Simulation summary

Experimentally, WN (P-6m2) has a = 2.893, c = 2.826 Å (simple hexagonal, 298 K) and a density of 15940 kg/m³ (hexagonal). delta-WN in P-6m2 was studied in DFT-r2SCAN, where its lattice parameter a equals 2.857 Å, its c lattice constant equals 2.900 Å, its volumetric mass density equals 16.03 g/cm3, its average nearest-neighbour interatomic distance equals 2.196 Å and its mean separation ⟨d⟩ between nitrogen and its 6 closest neighbors equals 2.196 Å.
C3BrN in P2_1/m was studied in HSE06+D3, where its lattice parameter a equals 5.205 Å, its b-axis length equals 6.443 Å, its c lattice constant equals 6.127 Å, its volumetric mass density equals 2.106 g/cm3, its average nearest-neighbour interatomic distance equals 1.300 Å and its cell angle beta (conventional cell) equals 94.34 deg.
Pt2Mo-type MoNi2 in Immm was studied in DFT-r2SCAN, where its lattice parameter a equals 2.596 Å, its b-axis length equals 3.635 Å, its c lattice constant equals 7.638 Å, its volumetric mass density equals 9.829 g/cm3 and its average nearest-neighbour interatomic distance equals 2.524 Å.
MgCd3STe3 in P3m1 was studied in DFT-HSE06, where its lattice parameter a equals 4.492 Å, its c lattice constant equals 14.70 Å, its volumetric mass density equals 5.019 g/cm3 and its average nearest-neighbour interatomic distance equals 2.715 Å.
Cd4HgSe5 in R3m (at 2 GPa) was studied in DFT-HSE06, where its lattice parameter a equals 4.298 Å, its c lattice constant equals 52.59 Å, its volumetric mass density equals 6.188 g/cm3, its average nearest-neighbour interatomic distance equals 2.630 Å, its shortest Cd–neighbor distance in the first coordination shell equals 2.627 Å and its distance from Cd to its farthest first-shell neighbor equals 2.632 Å.
Measurements on unstrained SrHfN2 (R-3m) find a = 3.345, c = 17.678 Å (powder X-ray diffraction). Within DFT-r2SCAN, alpha-NaFeO2-type SrHfN2 ((0001) in-plane biaxial strain of +1%) is found to have a lattice parameter a of 3.369 Å, a c lattice constant of 17.64 Å, a volumetric mass density of 8.450 g/cm3, an average nearest-neighbour interatomic distance of 2.357 Å, a shortest Sr–neighbor distance in the first coordination shell of 2.639 Å and a distance from Sr to its farthest first-shell neighbor of 2.639 Å.
Sr4Au in P2/m was studied in DFT-r2SCAN, where its lattice parameter a equals 7.196 Å, its b-axis length equals 4.506 Å, its c lattice constant equals 7.501 Å, its volumetric mass density equals 3.738 g/cm3, its average nearest-neighbour interatomic distance equals 3.088 Å and its mean separation ⟨d⟩ between gold and its 6 closest neighbors equals 3.096 Å.
Within DFT-r2SCAN, AgCd2AlTe4 in I-42m (at 6 GPa) is found to have a lattice parameter a of 6.253 Å, a c lattice constant of 12.11 Å, a volumetric mass density of 6.104 g/cm3, an average nearest-neighbour interatomic distance of 2.619 Å, a shortest Te–neighbor distance in the first coordination shell of 2.557 Å and a distance from Te to its farthest first-shell neighbor of 2.733 Å.